DFT results

Crystal & Symmetry & System & measured & Functional & Remark & Result \\
\hline
Cd1 Ge2 O1 S6 Sr2 & P-42$_{1}$m, #113 & geometry optimized with r2SCAN & band gap 2.95 eV (optical) & r2SCAN with independent particles and HSE06's gap, where absorption reaches 1 per μm & by direct transitions alone, 0.18 eV above the indirect gap & calculated optical band gap 3.76 eV \\
Ga3 Ge2 Nd3 O10 S3 & P-62c, #190 & - & a = 10.016, c = 7.337 Å (hexagonal, single crystal) & GGA-PBE & - & unit-cell edge length a 10.174 Å; unit-cell parameter c 7.414 Å \\
Rb1 Sb1 & P2$_{1}$2$_{1}$2$_{1}$, #19 & geometry: r2SCAN-rVV10 & band gap 0.88 eV & an optimally tuned hybrid with spin-orbit coupling & - & calculated smallest valence-to-conduction band separation at the same k-point 1.35 eV \\
orthorhombic CaCl$_{2}$ & Pnnm, #58 & - & cohesive energy 4.17 eV per atom (heats of formation) & r2SCAN+rVV10 & - & cohesion energy 4.41 eV per atom \\
Gd1 Pd3 & Pm-3m, #221 & - & - & HSE & - & Gd spin moment 7.03 μ_B \\
C1 V2 & Pbcn, #60 & - & C1 V2 (phase not stated): formation enthalpy -147.5 kJ/mol (298 K) & PBE+D3 & - & ΔH$_{f}$ -0.50 eV per atom \\
gamma-Ag$_{2}$WO$_{4}$ & - & - & - & r²SCAN & - & cohesion energy 4.98 eV per atom \\
B2 ScIr & - & - & formation enthalpy -0.9297 eV/atom (powder, direct synthesis calorimetry) & GGA-PBEsol & - & ΔH$_{f}$ -1.01 eV per atom \\
F12 H24 N6 O12 S3 Sb4 & P3, #143 & - & - & r2SCAN+rVV10 & - & calculated smallest valence-to-conduction band separation at the same k-point 4.57 eV \\
Au2 Ti1 & I4/mmm, #139 & - & - & r2SCAN+D4 & - & ΔH$_{f}$ -0.49 eV per atom \\
Hg3 Se4 Tl2 & C2/c, #15 & - & volume 27.26 Å³/atom (293 K, diffraction) & PBE0 & - & atomic volume 30.6 Å3/atom \\
tetragonal CsAuI$_{3}$ perovskite & I4/mmm, #139 & geometry: r2SCAN-rVV10 & band gap 1.06 eV (powder, optical absorption edge) & evGW0 & - & calculated E$_{gap}$ 1.14 eV \\